When Ba2Al (P-62m) is calculated with PBEsol, the volume is 40.5 Å³ per atom.

We ran MS0 on Fe6Mn2Co (R-3) and found that its density of states within about 0.4 eV of the Fermi level is 0.649 states/eV per atom, its spin polarisation near the Fermi level is 16.73 % and its largest spin moment on one atom is 2.276 μB.

When the point defect V_P^{0} (site 6 of 6) in Al3B2InP6 (P3m1) (36-atom supercell) is calculated with r²SCANh, the computed gap between filled and empty levels is 0.771 eV, the net spin moment of the cell is 1 μB and the largest spin moment on one atom is 0.170 μB.

We ran PBEsol on a (100) slab of Ti-Mn-Bi compound Ti4MnBi2 (I4/mcm) (d_slab = 10.4 Å) and found that its work function is 4.19 eV.

When the point defect V_Mo^{0} (site 7 of 8) in Ta-W-Mo compound Ta3WMo8 (P1) (24-atom supercell) is calculated with r²SCAN+SOC, the density of states within about 0.4 eV of the Fermi level is 0.613 states/eV per atom.

When the point defect V_B^{0} in BCCoLa (P4/nmm) (32-atom supercell) is calculated with PBEsol+DMFT, the largest lasting moment of a d shell in the paramagnet is 0.365 μB and the largest instantaneous moment of a d shell is 1.472 μB.

Experimentally, undoped ZnTe (cubic, F-43m) has a band gap of 2.26 eV (300 K). We ran DD-RSH-CAM on Co substituting for Zn in ZnTe (P6422) (1 in 12) and found that its computed widest gap near the Fermi level is 1.517 eV, its computed gap between filled and empty levels is 1.517 eV, its net spin moment of the cell is 3 μB and its largest spin moment on one atom is 2.786 μB.

When SbSe3Sn2Te (C2) is calculated with SevenNet-0 (machine-learned potential), the transverse speed of sound in a polycrystal is 1.194 km/s and the elastic Debye temperature is 127.1 K.

We ran r2SCAN on a (10-10) slab of Nb-V-Mo compound Nb4V2Mo3 (P-3m1) (d_slab = 11.6 Å) and found that its surface energy is 2.84 J/m².

When the (110) surface of RhO2 (Pa-3) (5.1 Å film) is calculated with r2SCAN, the density of states within about 0.2 eV of the Fermi level is 0.385 states/eV per atom.

When a (100) slab of cobalt vanadium oxide CoVO4 (C2/m) (d_slab = 16.6 Å) is calculated with r²SCAN+rVV10, the surface energy is 1.34 J/m².

When AgB2S6Sr2 (C2/m) is calculated with PET-OMAD-S (machine-learned potential), the formation energy is -0.98 eV per atom.

We ran SOGGA on the point defect Mn_Sn^{0} in barium manganese tin oxide Ba3MnSn2O9 (P-3m1) (30-atom supercell) and found that its computed gap between filled and empty levels is 0.000 eV.

We ran HSE06 on a (110) slab of rubidium arsenide Rb3As2 (C2/c) (d_slab = 6.3 Å) and found that its computed band gap is 0.00 eV.

We ran r²SCAN+rVV10 on a (100) slab of Mg-Ti-Ga compound MgTi2Ga2 (P4/mbm) (d_slab = 10.4 Å) and found that its computed band gap is 0.00 eV.

We ran r2SCAN on VPt5Ni6 (Immm) and found that its lattice constant a is 3.758 Å, its lattice constant b is 7.136 Å and its lattice constant c is 11.37 Å.

We ran HSE06 on the sodium strontium rhodium fluoride NaSrRhF6 (P312) and found that its formation energy is -2.85 eV per atom.

We ran HSE06 on a (11-20) slab of cobalt platinum nickel silicide CoPtNiSi3 (R3m) (d_slab = 5.6 Å) (remark: doubtful: the cells may differ in a second way, such as a distortion that only some of them made, so their differences needn't come from the stated change) and found that its density of states within about 0.2 eV of the Fermi level is 0.386 states/eV per atom.

We ran HSE06 on B2InNb4P (11-20) (P-6m2) (d_slab = 6.5 Å) and found that its work function is 3.75 eV.

We ran r²SCAN+SOC on a (001) slab of Nb-Mo compound Nb10Mo (C2/m) (d_slab = 18.5 Å) and found that its density of states within about 0.2 eV of the Fermi level is 1.244 states/eV per atom.

We ran HSE06 on a (010) slab of magnesium silver indium selenide MgAgInSe3 (Cm) (d_slab = 8.5 Å) and found that its ionization energy is 6.37 eV.

When Sc5PtIn4 (P4/mmm) is calculated with r2SCAN, the volume is 21.5 Å³ per atom.

When CeS2 (Pnma) is measured, the volume is 22.42 Å³/atom (diffraction). We ran MS1 on the cerium sulfide CeS2 (Fm-3m) and found that its volume is 23.5 Å³ per atom.

We ran PBEsol on W substituting for Nb in NbB3 (C2/c) (8.33% W) and found that its density of states within about 0.4 eV of the Fermi level is 0.245 states/eV per atom.